Simulation summary

crystal & symmetry & system & method & remark & result & measured \\
\hline
TaVC & P3m1 & - & DFT-r2SCAN & - & atomic volume 12.4 Å³ per atom & - \\
MnFePtNi & Pmmm & +1.5% biaxial strain in the (001) plane & DFT-PBE & - & density of states within about 0.2 eV of the Fermi energy 1.088 states/eV per atom; ⟨v$_{F}$⟩ 2.926 10⁵ m/s; near-E$_{F}$ spin polarization -42.20 %; maximum local spin moment 3.369 Bohr magnetons; E(ε) − E(0) 3.374 meV per atom; mean in-plane normal stress in the tension-positive convention 2.680 GPa & - \\
PbCdSSe & P3m1 & +1% uniaxial strain along [11-20] & PET-MAD-S 1.6 (machine-learned potential) & - & E(ε) − E(0) 0.376 meV per atom; σ (uniaxial, tension positive) 0.503 GPa & - \\
AgCd$_{2}$AlTe$_{4}$ & Pm & - & DFT-r2SCAN & - & calculated energy gap 0.67 eV & - \\
ordered In$_{0.75}$Ga$_{0.25}$P & P$\bar{4}$3m & - & SevenNet-0 (machine-learned potential) & - & hardness (Vickers, empirical estimate) 4.156 GPa; longitudinal wave speed c$_{L}$ in a polycrystal 4.625 km/s; polycrystalline transverse sound velocity 2.480 km/s; elastic Debye temperature θ$_{D}$ 282.1 K & - \\
greenockite (CdS) & - & - & DFT-PBE & - & calculated energy gap 1.11 eV & band gap = 2.4 eV (bulk) \\
Sr$_{2}$ZrTiO$_{6}$ & P4/mmm & - & DFT-PBE & - & density 5.099 g cm⁻³; mean nearest-neighbour distance 2.164 Å; unit-cell edge length a 5.721 Å; unit-cell edge length c 4.082 Å; ⟨d$_{NN}$⟩ (Sr site, 12-fold coordination) 2.870 Å & - \\
ordered Si$_{0.5}$Ge$_{0.25}$Sn$_{0.25}$ & P$\bar{4}$m2 & +0.5% biaxial strain in the (110) plane & PET-MAD-S 1.6 (machine-learned potential) & - & lowest zone-centre optic mode frequency (negative when imaginary) 87.77 1/cm & - \\
Cd2SSe & P-4m2 & -3.6% biaxial strain in the (001) plane & DFT-PBE & - & effective mass of electrons 0.08 m₀ & - \\
NaCl-type ScAs & - & - & r²SCAN+SOC & - & electronic density of states at the Fermi level N(E$_{F}$) 0.107 states/eV per atom & - \\
PtNiSi & F$\bar{4}$3m & at 5 GPa & DFT-PBE & - & calculated energy gap 0.00 eV & PtNiSi (P-62m) at ambient pressure: band gap = 0 eV (metallic, no gap) \\
Sc$_{2}$Ge$_{2}$Se$_{5}$ & - & two-dimensional crystal, +1% biaxial strain in its plane & PET-OMAD-S (machine-learned potential) & - & E(ε) − E(0) 1.304 meV per atom; mean in-plane stress (σ$_{xx}$ + σ$_{yy}$)/2 (negative in compression) 1.419 N/m & - \\
ordered AlAs$_{0.5}$Sb$_{0.5}$ & R3m & - & revTPSS & doubtful & effective mass of electrons 0.30 m₀ & - \\
BiOBr & Pnma & +2.25% biaxial strain in the (001) plane, other dimensions held & DFT-PBEsol & without LO-TO splitting & top zone-centre optical mode 481 1/cm & - \\
WC-type MoC & - & - & DFT-PBE & - & ΔH$_{f}$ -0.19 eV/atom & formation enthalpy = -8.4 kJ/mol (simple hexagonal, 298 K) \\
SnGe$_{3}$SSe$_{3}$ & Pm & - & DFT (LDA) & - & calculated energy gap 0.54 eV & - \\
RuCo$_{2}$NiSi$_{8}$ & C2/m & -0.5% biaxial strain in the (010) plane & revPBE & doubtful: the average over energy may be far from the value at the Fermi level itself, and can even change the other way & density of states within about 0.4 eV of the Fermi energy 0.389 states/eV per atom & - \\
cubic BaZrO$_{3}$ & - & -2% biaxial strain in the (111) plane & MACE-MPA-0 (machine-learned potential) & - & E(ε) − E(0) 10.79 meV per atom; mean in-plane normal stress in the tension-positive convention -5.712 GPa & - \\
ordered BeI$_{1.25}$Br$_{0.75}$ & P1 & -1.5% biaxial strain in the (001) plane & r²SCAN+D3(BJ) & - & longest Br bond length in the first coordination shell 2.194 Å; (001) out-of-plane strain 1.147 % & - \\
GeZrN$_{2}$ & P4/mmm & - & DFT-PBEsol & without LO-TO splitting & top zone-centre optical mode 456 1/cm & - \\
Pb$_{2}$Si$_{4}$C$_{3}$Ge$_{3}$ & P3m1 & - & DFT-r2SCAN & - & ΔH$_{f}$ 0.61 eV/atom & - \\
Hf$_{2}$PtZn & P4mm & on the lattice of Ti2PtZn & LAK & - & density of states within about 0.2 eV of the Fermi energy 0.481 states/eV per atom; ⟨v$_{F}$⟩ 4.558 10⁵ m/s & - \\
FeCoO$_{2}$ & P3m1 & -1.5% uniaxial strain along [0001] & DFT-PBEsol & - & magnetic moment 1.73 Bohr magnetons per atom & - \\
ordered AlSe$_{0.25}$S$_{0.75}$ & P3m1 & - & PBE+D3(BJ) & - & density 2.650 g cm⁻³; mean nearest-neighbour distance 2.347 Å; unit-cell edge length a 3.591 Å; unit-cell edge length c 15.89 Å; ⟨d$_{NN}$⟩ (Al site, 4-fold coordination) 2.402 Å & - \\
Ga$_{4}$AlSbAs$_{4}$ & I$\bar{4}$m2 & - & DFT-PBEsol & - & calculated energy gap 0.36 eV & - \\
LaPb$_{2}$NbO$_{6}$ & Amm2 & -0.75% biaxial strain in the (001) plane & MACE-MPA-0+D3(BJ) (machine-learned potential) & - & atomic volume 17.7 Å³ per atom & - \\
YIn$_{2}$GaN$_{4}$ & I4/mmm & - & DFT-PBE & - & ΔH$_{f}$ -0.20 eV/atom & - \\
Cd$_{5}$ZnSe$_{6}$ & R3 & - & DFT-PBEsol & - & calculated energy gap 0.48 eV & - \\
BaTe2 & I4/mcm & +2% biaxial strain in the (001) plane & DFT-PBE & - & atomic volume 40.8 Å³ per atom & - \\
zinc-blende GaSb & F-43m & - & r²SCAN+SOC & - & calculated direct band gap 0.250 eV & band gap = 0.72 eV (sphalerite) \\
LiZnSb & P6$_{3}$mc & -1.2% uniaxial strain along [010] & AM05+U & - & calculated energy gap 0.45 eV & - \\
51R-SiC & R3m & - & SevenNet-l3i5 (machine-learned potential) & - & atomic volume 10.5 Å³ per atom & volume = 10.34 Å³/atom (51-layer polytype, diffraction) \\